DFT results

AlV2As3 [P2_1] by r2SCAN+rVV10 → maximum local moment m_max 1.96 μB, magnetization 0.00 T, magnitude of the spin polarisation P at the Fermi energy 0.00 %, lowest energy among non-FM spin configurations, referenced to FM -63 meV per magnetic atom
Pd14CoHf4Sc [P4/m] by DFT (PBEsol) (remark: the magnetic order is undecided) → maximum local moment m_max 0.71 μB, magnetization 0.02 T, magnitude of the spin polarisation P at the Fermi energy 61 %, lowest energy among non-FM spin configurations, referenced to FM 0.0 meV per magnetic atom
RuLu2O5 [P2_1/c] by DFT (r2SCAN) → maximum local moment m_max 1.15 μB, magnetization 0.00 T, lowest energy among non-FM spin configurations, referenced to FM -9 meV per magnetic atom
WTiLa2S6 [P-1] by r2SCAN+rVV10 → maximum local moment m_max 0.31 μB, magnetization 0.00 T, magnitude of the spin polarisation P at the Fermi energy 0.00 %, lowest energy among non-FM spin configurations, referenced to FM -8 meV per magnetic atom
Cr2ZrGeS6 [Fdd2] by r2SCAN+rVV10 → maximum local moment m_max 2.76 μB, magnetization 0.35 T, lowest energy among non-FM spin configurations, referenced to FM 5 meV per magnetic atom
GaCo3Mn2 [Cmmm] by DFT (r2SCAN) → maximum local moment m_max 3.30 μB, magnetization 0.00 T, magnitude of the spin polarisation P at the Fermi energy 0.00 %, lowest energy among non-FM spin configurations, referenced to FM -9 meV per magnetic atom
Y2Sr3Si3 [Pc] by DFT (r2SCAN) (remark: the magnetic order is undecided) → maximum local moment m_max 0.12 μB, magnetization 0.03 T, magnitude of the spin polarisation P at the Fermi energy 14 %
Ti2RuO5 [Pmn21] by r2SCAN+U → maximum local moment m_max 1.07 μB
CsFeO2 [P213] by hybrid DFT (HSE06) → maximum local moment m_max 3.71 μB, lowest energy among non-FM spin configurations, referenced to FM -346.1 meV per magnetic atom [experiment: CsFeO2 (Pbca): ordered moment = 3.9 μB (for Fe, neutron powder diffraction)]
SrScO [Cmcm] by DFT (PBEsol) (remark: the magnetic order is undecided) → maximum local moment m_max 0.19 μB, magnetization 0.04 T, magnitude of the spin polarisation P at the Fermi energy 1 %
Ni2BaN2 [I4/mcm] by DFT (r2SCAN) (remark: the magnetic order is undecided) → maximum local moment m_max 0.39 μB, magnetization 0.17 T, magnitude of the spin polarisation P at the Fermi energy 17 %, lowest energy among non-FM spin configurations, referenced to FM 0.0 meV per magnetic atom
Au2CoFe [P4/nmm] by DFT (r2SCAN) (remark: the magnetic order is undecided) → maximum local moment m_max 3.17 μB, magnetization 0.97 T, magnitude of the spin polarisation P at the Fermi energy 19 %, lowest energy among non-FM spin configurations, referenced to FM 0.0 meV per magnetic atom